crystal; space group; system; theory; remark; volume per atom [Å³ per atom]; lab value
Sr2YTaO6; P21/c; at 8 GPa; DFT-PBEsol; -; 13.2; Sr2YTaO6 (P21/c) at ambient pressure: volume = 14.04 Å³/atom (293 K, diffraction)
C16H48Ge4Al2P2; P-1; -; HSE06+D3; -; 10.1; -
Ba2OsP2; I4/mmm; -; DFT-r2SCAN; -; 31.1; -
TiAl2; Cmmm; -; DFT-r2SCAN; -; 15.7; volume = 16.09 Å³/atom (diffraction)
HgZn5Se2Te4; P3m1; -; PET-OMat-S (machine-learned potential); -; 28.7; -
Cs2AgCuBr6; I4/mmm; +2% (001) biaxial strain; DFT-r2SCAN; -; 33.0; -
MgHg4Zn3Se8; P3m1; -; DFT-HSE06; -; 26.7; -
Lu6In2N; Fm-3m; -; DFT-r2SCAN; -; 23.3; -
CoPt2Pd5; I4/mmm; -; DFT-r2SCAN; -; 14.7; -
K2PbI4; Imma; -; DFT-HSE06; -; 44.1; -
NpP; P63/mmc; -; r²SCAN-L; doubtful: it relaxed to a cell whose proportions differ from the given one's by over 8%; 25.0; -
KNa2YCl6; R3; -1.5% (0001) biaxial strain; DFT-r2SCAN; -; 27.5; -